crystal & symmetry & system & method & remark & result & experiment \\
\hline
Y6Mg3ZnGa2 & Cm & - & GGA-PBEsol & - & longitudinal speed of sound in a polycrystal 4.547 km/s; transverse speed of sound in a polycrystal 2.560 km/s; elastic Debye temperature 294.5 K & - \\
monoclinic Pt₅Se₄ & P2₁/c & - & r²SCAN+SOC & doubtful: it includes the strain energy of another functional's geometry & formation energy -0.35 eV per atom & formation enthalpy = -241.67 kJ/mol \\
rhombohedral ZnAl₄As₄Se & R3m & (11-20) facet, 8.0 Å film & vdW-DF3-opt2 & - & ionization energy 5.57 eV & - \\
RhCo2Ni & P3m1 & (11-20) surface, 3.8 Å film & GGA-PBEsol & - & mean distance to the nearest neighbour 2.332 Å; distance between the film's outermost nuclei 2.538 Å; shortest distance between two atoms 2.238 Å & - \\
monoclinic SnMoSe₄ & Cm & two-dimensional crystal, 1 layer & r²SCAN+rVV10 & - & mean distance to the nearest neighbour 2.580 Å; height between the outermost atoms 3.319 Å; lattice constant a 3.447 Å; lattice constant b 6.530 Å & - \\
orthorhombic In₂Al₃As₃Sb₂ & Imm2 & phosphorus atom occupying an antimony lattice site (next to 4 Al), 1 in 10 & AM05 & doubtful: it includes the strain energy of another functional's geometry & substitution energy -0.75 eV & - \\
tetragonal ScRh₂Si & I4/mmm & neutral antisite rhodium on the silicon sublattice, 32-atom cell, from the pure elements & r²SCAN+SOC & doubtful: it includes the strain energy of another functional's geometry & formation energy 0.96 eV & - \\
V7Mo2 & C2/m & (100) surface, 4.5 Å film & HSE06 hybrid DFT & - & computed band gap 0.00 eV & - \\
hexagonal ZrCuSn & P-6m2 & - & PET-MAD-S 1.6 (machine-learned potential) & - & bulk modulus 108 GPa & - \\
YFBr2 & Immm & sheet, 4 layers & rVV10 & - & electron affinity 4.06 eV & - \\
cubic HfFePtAl & F-43m & indium atom occupying an aluminum lattice site, 1 in 8 & r2SCAN meta-GGA & - & lattice constant a 6.265 Å; mean distance from the doped site to its 8 nearest neighbours 2.779 Å; change in volume per atom 1.313 % & - \\
monoclinic Ba₄SiGeO₈ & Pm & - & r2SCAN meta-GGA & - & volume 17.7 Å³ per atom & - \\
tetragonal La₇Bi₃N₂ & I4/mmm & indium atom occupying a bismuth lattice site (9-fold site), 1 in 6 & r2SCAN meta-GGA & - & lattice constant a 5.078 Å; lattice constant c 27.02 Å; mean distance from the doped site to its 9 nearest neighbours 3.515 Å; change in volume per atom 0.122 % & - \\
tetragonal ThNiSi & I4₁md & (110) facet, 4.3 Å film & r²SCAN+rVV10 & - & surface energy 1.75 J/m² & - \\
tetragonal Rb₂ReFCl₅ & I4mm & neutral vacant fluorine site, 36-atom cell & r2SCAN meta-GGA & - & mean outward shift of the defect site's first shell of neighbours -0.063 Å; largest shift of a host atom 0.160 Å & - \\
orthorhombic Ba₂PtAuAl₄ & Amm2 & - & GGA-PBEsol & - & bulk modulus 57 GPa & - \\
orthorhombic Sc₃Se₂S & Immm & (001) facet, 22.8 Å film & HSE06 hybrid DFT & - & density of states within about 0.2 eV of the Fermi level 0.373 states/eV per atom & - \\
K2NiBr5 & I4mm & Se substituting for Br (5-fold site), 1 in 20 & PBEsol+DMFT & - & largest lasting moment of a d shell in the paramagnet 1.423 μB; largest instantaneous moment of a d shell 1.610 μB & - \\
Co2Ni5Pd & Pm & - & GGA-PBEsol & - & density 9.783 g/cm³; mean distance to the nearest neighbour 2.446 Å; lattice constant a 4.299 Å; lattice constant b 2.513 Å; lattice constant c 8.271 Å; β of the conventional cell 100.4 ° & - \\
monoclinic MgMn₂Cl₆ & C2/m & two-dimensional crystal, 2 layers & r²SCAN+rVV10 & not the ground state & ionization energy 6.88 eV & - \\
tetragonal Ti₅Si₄ & P4₁2₁2 & - & BEEF-vdW & doubtful: it includes the strain energy of another functional's geometry & formation energy -0.77 eV per atom & formation enthalpy = -683 kJ/mol (mass spectrometry) \\
In5NP2Sb2 & R3m & (11-20) surface, 4.2 Å film & r²SCAN+SOC & - & ionization energy 5.38 eV & - \\
orthorhombic Hf₅WCu₂ & Fmmm & - & GGA-PBEsol & doubtful: the cells may differ in a second way, such as a distortion that only some of them made, so their differences needn't come from the stated change & lattice constant a 6.366 Å; lattice constant b 6.376 Å; lattice constant c 14.21 Å; mean distance to the nearest neighbour 2.819 Å; mean distance from W to its 14 nearest neighbours 3.102 Å & - \\
rhombohedral Pt₃TiNi₂Al₉ & R3 & - & WC & - & density of states within about 0.4 eV of the Fermi level 0.440 states/eV per atom & - \\
monoclinic In₆GaTe₄Se₃ & Cm & neutral vacant indium site (site 5 of 6), 42-atom cell, from the pure elements & SevenNet-0 (machine-learned potential) & - & formation energy 0.32 eV & - \\
orthorhombic La₃SiN₃O₂ & Fmm2 & - & GGA-PBEsol & - & computed widest gap near the Fermi level 1.493 eV; computed gap between filled and empty levels 1.493 eV & - \\
orthorhombic Rb₄Au₂SbBi & Amm2 & - & B1WC & - & computed widest gap near the Fermi level 1.849 eV; computed gap between filled and empty levels 1.849 eV & - \\
kyanite (Al₂SiO₅) & P-1 & iron atom occupying a silicon lattice site (site 2 of 2), 1 in 4 & HLE16 & - & computed widest gap near the Fermi level 3.196 eV; computed gap between filled and empty levels 0.344 eV & undoped Al2SiO5 (kyanite, P-1): band gap = 9.4 eV (300 K, normal-incidence specular reflectance) \\
cubic Cs₃SO₄F & P-43m & selenium atom occupying a fluorine lattice site, 1 in 4 & r²SCAN+D4 & - & substitution energy 6.14 eV & - \\
orthorhombic CdZnSe₂ & Pmn2₁ & (100) facet, 8.2 Å film & Stillinger-Weber (force field) & - & surface energy 0.83 J/m² & - \\
α-RuP4 & P21/c & (010) surface, 4.7 Å film & evGW0@PBEsol & - & computed band gap 0.88 eV & bulk RuP4 (r, CdP4 type, P21/c): band gap = 0.38 eV (powder, 300 to 500 K, thermal gap, twice the resistivity activation energy, resistivity vs temperature) \\
hexagonal CaY₃ & P6₃/mmc & (10-10) facet, 12.6 Å film & r2SCAN meta-GGA & - & work function 3.21 eV & - \\